DFT results

Q: What does SCAN+rVV10 give for pyrochlore Gd2Sn2O7?
A: The theoretical width of the largest electronic gap close to EF is 3.429 eV and the theoretical E_LUMO − E_HOMO is 3.429 eV.
Experiment gives it a band gap of 4.9 eV (experimental value quoted from Pei et al.).

Task: estimate the HSE06 result for a neutral V_Zn center (4-fold site) in Zn2GeSiN4 in Pm (32-atom supercell).
Answer: theoretical width of the largest electronic gap close to EF 2.052 eV and theoretical E_LUMO − E_HOMO 0.166 eV

Task: estimate the HSE06 result for RhAu4 in I4/m (remark: doubtful: it includes the strain energy of another functional's geometry).
Answer: ΔHf 0.11 eV per atom

Task: estimate the BEEF-vdW result for the (11-20) facet of SrCu in R-3m (film 4.3 angstroms in thickness) (remark: doubtful: it includes the strain energy of another functional's geometry).
Answer: surface energy 0.58 J/m²

Q: What does PBEsol+D3(BJ) give for the (010) surface of Be2HgZnSe4 in Cm (9.7 Å film)?
A: The ionization potential is 5.61 eV.

Task: estimate the HSE06 result for the (100) facet of NbW4 in C2/m (film 19.4 angstroms in thickness).
Answer: theoretical bandgap energy 0.00 eV

Task: estimate the PET-MAD-S 1.6 (machine-learned potential) result for a two-dimensional (2D) nanosheet of Ge8Se3STe4 (remark: doubtful: it relaxed to a cell whose proportions differ from the given one's by over 8%).
Answer: ΔHf -0.04 eV per atom

Q: What does vdW-DF give for 1T-TiSe2 in P-3m1?
A: The density of states within about 0.4 eV of the Fermi energy is 0.361 states/eV per atom.

Task: estimate the HSE06 result for Ba8Cu3Au3Zn2 in Fmm2.
Answer: volume per atom 35.6 Å³/atom

Task: estimate the r2SCAN result for a neutral V_La center in MgLa2Ni4Ge3 in P-4m2 (30-atom host supercell, chemical potentials taken from the elemental phases).
Answer: defect formation energy 4.23 eV

Q: What does HSE06 give for the (10-10) facet of Ti4Ru in R-3m (film 8.9 angstroms in thickness)?
A: The theoretical bandgap energy is 0.00 eV.

Q: What does rMS-RPBEl give for the (100) facet of V2WCr3 in Cmmm (film 4.1 angstroms in thickness) (remark: doubtful: it includes the strain energy of another functional's geometry)?
A: The surface energy is 3.26 J/m².

Task: estimate the GAM result for Ra2YOsO6 in I4/mmm (remark: not the ground state).
Answer: theoretical width of the largest electronic gap close to EF 0.326 eV and theoretical E_LUMO − E_HOMO 0.326 eV

Task: estimate the PBEsol result for Ba2NiB2O6 in C2/m.
Answer: average electron effective mass 1.96 mₑ

Q: What does PBEsol give for the (100) facet of Ti3Pt3Ge2Si in Imm2 (film 6.2 angstroms in thickness)?
A: The surface energy is 2.21 J/m².

Q: What does r2SCAN give for the (100) facet of Ni2MnGa in I4/mmm (film 3.7 angstroms in thickness)?
A: The density of states within about 0.2 eV of the Fermi energy is 0.572 states/eV per atom, the spin polarization ratio near the Fermi energy is -9.20 % and the maximum site-projected spin moment is 4.119 Bohr magnetons.

Q: What does rev-vdW-DF2 give for a Mn_Ni center in PdNiGe in P4/nmm (substituted fraction x = 1/8)?
A: The density of states within about 0.4 eV of the Fermi energy is 0.339 states/eV per atom, the spin polarization ratio near the Fermi energy is -38.19 %, the net spin magnetization integrated over the cell is 2.524 Bohr magnetons and the maximum site-projected spin moment is 2.503 Bohr magnetons.

Task: estimate the r²SCAN+D3(BJ) result for a Pb_Ga center in In5GaSe3S3 in P3m1 (substituted fraction x = 1/4).
Answer: substitution energy 1.46 eV

Task: estimate the r2SCAN result for a Si_C center (site 5 of 6) in Cr3Ta2NbC6 in P3m1 (substituted fraction x = 1/24).
Answer: density of states within about 0.4 eV of the Fermi energy 0.359 states/eV per atom, spin polarization ratio near the Fermi energy 24.98 %, net spin magnetization integrated over the cell 22.77 Bohr magnetons and maximum site-projected spin moment 2.345 Bohr magnetons

Q: What does rev-vdW-DF2 give for SrCuO2 in Cmmm?
A: The density of states within about 0.4 eV of the Fermi energy is 0.213 states/eV per atom.

Q: What does r²SCAN+rVV10 give for a Ni_Pt center in fluorite-type PtSn2 (substituted fraction x = 1/8)?
A: The density of states within about 0.4 eV of the Fermi energy is 0.333 states/eV per atom.

Task: estimate the SCAN+rVV10 result for the (100) surface of Pb2HgS3 in C2/m (18.0 Å film) (remark: doubtful: it includes the strain energy of another functional's geometry).
Answer: surface energy 0.50 J/m²

Task: estimate the PBEsol result for SrMgAg2In2 in P-3m1.
Answer: density of states within about 0.2 eV of the Fermi energy 0.428 states/eV per atom

Task: estimate the PBEsol result for a neutral V_Sn center (site 2 of 2) in a sheet of NbSn3S8 (36-atom supercell).
Answer: WF 6.30 eV